First-principles data

Within MACE-MPA-0 (machine-learned potential), CaCo$_2$ZrO$_6$ [R32, no. 155] (at 4.5 GPa) is found to have a volume of 10 Å³ per atom.

Within WC, rock-salt scandium nitride is found to have a volume of 11 Å³ per atom. In the lab, it shows a volume of 10.94 Å³/atom (diffraction).

Within PBEsol, Pt$_6$PdSi$_2$ [P$\bar{6}$2m, no. 189] is found to have an average DOS within approximately ±0.2 eV of the Fermi level of 0.730 states/eV per atom.

Within r2SCAN, Pb2SSe [R-3m] (+1.5% biaxial strain in the (0001) plane, other dimensions held) is found to have a strain energy of 4.506 meV/atom and a ⟨σ$_∥$⟩ (tension positive) of 1.724 GPa.

defect chalcopyrite manganese thiogallate (no spin) was studied in PBEsol, where its lattice parameter along the a axis equals 5.178 Å, its cell length c equals 10.44 Å, its D$_{calc}$ equals 3.828 g/cm3 and its mean nearest-neighbour (NN) spacing equals 2.203 Å. Experimentally, MnGa2S4 (I-4) has a = 5.46 Å (single crystal, X-ray diffraction). Experimentally, MnGa2S4 (α, C2/c) has a density of 3.6 g/cm³ (X-ray density).

ordered Rb$_{0.5}$Cs$_{0.5}$Au$_3$S$_2$ [Cm, no. 8] was studied in PBE (remark: doubtful), where its reciprocal of the direction-averaged inverse hole effective mass equals 1.562 m_0.

Within PBEsol, AuCu3-type LaPd$_3$ (-1% biaxial strain in the (001) plane) is found to have a D$_{calc}$ of 10.75 g/cm3, a mean nearest-neighbour (NN) spacing of 2.905 Å, a shortest La–neighbor distance in the first coordination shell of 2.905 Å, a largest La–ligand distance in the first coordination shell of 2.935 Å and an out-of-plane strain normal to (001) of 1.028 %.

Within r2SCAN, YAlGa2N4 [I-4] (+1.6% uniaxial strain along [001], other dimensions held) is found to have an electron effective mass m* of 0.26 m_0.

ordered In$_{0.5}$Ga$_{0.5}$P [Cm, no. 8] (at 2 GPa) was studied in GW (G₀W₀@PBEsol), where its theoretical bandgap equals 1.9 eV. As measured, In0.5Ga0.5P (phase not stated) at ambient pressure has a band gap of 1.8 eV.

Within PBEsol, Bi$_4$PO$_4$I [C2/m, no. 12] (+2% biaxial strain in the (010) plane, other dimensions held) is found to have a strain energy of 5.580 meV/atom and a ⟨σ$_∥$⟩ (tension positive) of 2.307 GPa.

Within r2SCAN, ordered Zr$_{0.25}$Ti$_{0.75}$Si [Pmc2$_1$, no. 26] (Pmc21 order with 30% unlike pairs) is found to have a volume of 16 Å³ per atom.

Within PBE+rVV10L, a freestanding sheet of Zn$_3$GeSSe$_2$Te is found to have a theoretical lowest direct bandgap of 1.312 eV.